{"formula": "C40 tantalum disilicide", "sg": "P6422", "xc": "r2SCAN+rVV10", "cell volume per atom [Å^3/atom]": 14.3, "lab value": "volume 14.47 Å³/atom (diffraction)"}
{"formula": "(001)-oriented scheelite-type barium tungstate surface", "sg": "I41/a", "xc": "r2SCAN+U", "surface energy σ [J/m²]": 0.45}
{"formula": "chalcopyrite silver thiogallate", "xc": "HSEsol", "calculated smallest direct gap [eV]": 2.19, "calculated electronic band gap E_g with SOC included [eV]": 2.18, "theoretical density [g cm⁻³]": 4.79, "energy relative to competing phases [meV per atom]": -89, "lab value": "band gap 2.7 eV (chalcopyrite, 298 K), band gap 2.56 eV, density 4.72 g/cm³ (chalcopyrite, X-ray)"}
{"formula": "Sc3Te3Se", "sg": "I4132", "xc": "DFT-r2SCAN", "incompressibility [GPa]": 49}
{"formula": "AgZn2GaSe4", "sg": "I-42m", "xc": "DFT-HSE06", "calculated smallest direct gap [eV]": 1.84, "calculated electronic band gap E_g with SOC included [eV]": 1.74}
{"formula": "Nd4As3Te", "sg": "Cmmm", "xc": "DFT-r2SCAN", "r2SCAN plasma frequency [eV]": 3.59, "electrical resistivity of a square nanowire 8 nm wide at 300 K (r2SCAN) [μΩ-cm]": 46.1, "ρ_ph(77 K) from Ziman's resistivity formula [μΩ-cm]": 4.05, "τ_Drude (300 K, r2SCAN) [fs]": 15.9, "r2SCAN phonon-limited TCR at 300 K [% per K]": 0.355, "ratio of the largest to the smallest principal resistivity calculated with r2SCAN": 1.12}
{"formula": "ordered Sn0.25Ge0.75O2", "sg": "P3221", "xc": "DFT-HSE06", "calculated smallest direct gap [eV]": 4.68}
{"formula": "Mn4Ir7Ge6", "sg": "Im-3m", "xc": "DFT-r2SCAN", "remark": "the magnetic order is undecided", "highest magnetic moment on any atom [μB]": 4.19, "volume magnetization μ_0M [T]": 0.83, "absolute DOS spin polarization at E_F [%]": 34, "energy change from FM to the most stable non-FM ordering [meV per magnetic atom]": 1, "lab value": "ordered moment 4.11 μB (for Mn, 10 K, neutron powder diffraction)"}
{"formula": "Ca2BiF", "sg": "P4/nmm", "xc": "DFT-r2SCAN", "theoretical density [g cm⁻³]": 4.44, "cohesive energy [eV atom⁻¹]": 3.88, "N(E_F) [per eV per atom]": 0.018}
{"formula": "YMoB4", "sg": "Pbam", "case": "temperature: 300", "xc": "DFT-HSE06", "largest eigenvalue of the κ_l tensor at 300 K (HSE06 + BTE) [W/m-K]": 54.51, "isotopically pure mean κ_L at 300 K (HSE06, BTE) [W/m-K]": 53.55, "relative weight of the four-phonon channel in the scattering of phonons that carry heat, from HSE06-based Boltzmann transport at 300 K [%]": 1.5, "phonon MFP at 50% of cumulative κ_L at 300 K from the HSE06 Boltzmann transport equation [nm]": 227.3, "aa component of the lattice thermal conductivity tensor at 300 K (phonon Boltzmann equation, DFT-HSE06) [W/m-K]": 48.83, "HSE06 phonon thermal conductivity in the b direction at 300 K from Boltzmann transport theory [W/m-K]": 44.71}
{"formula": "Pd3C", "sg": "R-3c", "xc": "DFT-r2SCAN", "E_form [eV atom⁻¹]": 0.17}
{"formula": "(01-11)-oriented ZrTiInN surface", "sg": "P-3m1", "xc": "DFT-r2SCAN", "surface energy σ [J/m²]": 1.54}